{"compound": "TiYO3", "space_group": "R-3c", "experiment": "TiYO3 (Pnma): volume = 11.55 Å³/atom (293 K, diffraction)", "method": "SevenNet-l3i5 (machine-learned potential)", "average volume per atom [Å³ per atom]": 11.8}
{"compound": "ZnCdLi2P2", "space_group": "R3m", "system": "uniaxial strain ∥ [1-100]: -4.5%", "method": "PBE+D3", "electron band mass [m₀]": 0.10}